DFT results

PET-OMat-S (machine-learned potential) predicts that Nd2FeNiO6 [P4/mmm, tetragonal] has a volume per atom of 12 A^3/atom. DFT-r2SCAN gives RbPbAs [P63mc] a direction-averaged hole mass mh (harmonic mean) of 0.415 m_e. WC predicts that LaTaN2O [P4mm, tetragonal] has a volume per atom of 13 A^3/atom. MACE-MPA-0 (machine-learned potential) gives In3GaAs3Sb [Amm2, orthorhombic] a formation enthalpy of -0.2 eV atom⁻¹. HISS gives AgNi2IO6 [R3] (remark: not the ground state) a computed band gap of 3.3 eV. HSE06+BSE predicts that zirconium molybdate [C2/m, monoclinic] (under uniaxial strain of -1.6% in the [001] direction) has a lowest direct exciton binding energy of 0.881 eV, an EX (lowest bright state) of 3.656 eV and a BSE refractive index at 589 nm of 2.267. MACE-MPA-0 (machine-learned potential) predicts that YCuO3 [Pbcm, orthorhombic] has a formation enthalpy of -2.2 eV atom⁻¹. AM05 predicts that molybdenum tribromide [Pm-3m, cubic] (remark: not the ground state) has a volume per atom of 32 A^3/atom. When MoBr3 (Pmmn) is measured, the volume is 28.70 Å³/atom (298 K, diffraction). DFT-HSE06 gives Cd2AuGaSe4 [I-42m, tetragonal] a computed minimum direct band gap of 0.791 eV. BEEF-vdW gives TiNb2Mo3 [Cmmm] a N(E) within ~0.2 eV of EF of 1.100 states/eV per atom. AM05 predicts that Ag7Cu [Cmmm, orthorhombic] (remark: doubtful: it includes the strain energy of another functional's geometry) has a formation enthalpy of 0.0 eV atom⁻¹. DFT-PBEsol predicts that Ag2SbInSe4 [Ama2, orthorhombic] has a volume per atom of 28 A^3/atom. r2SCAN+D4 gives C14H20AgF12N2O2 [P2/c] a volume per atom of 10 A^3/atom. DFT-HSE06 predicts that Ba2VO3H [Immm, orthorhombic] (at 3 gigapascals) has a magnetic moment of 0.0 μB/atom. DFT-PBEsol predicts that a two-dimensional structure of TaTiS2Se2 has an average nearest-neighbor distance of 2.475 Å, a distance between the outermost atomic planes of 3.180 Å, a unit cell dimension a of 3.354 Å, a unit-cell edge length b of 5.816 Å and a ⟨dNN⟩ (Ti site, 6-fold coordination) of 2.501 Å. optB88-vdW predicts that Sr3C [Cmme, orthorhombic] (at 1 gigapascals) has a volume per atom of 34 A^3/atom.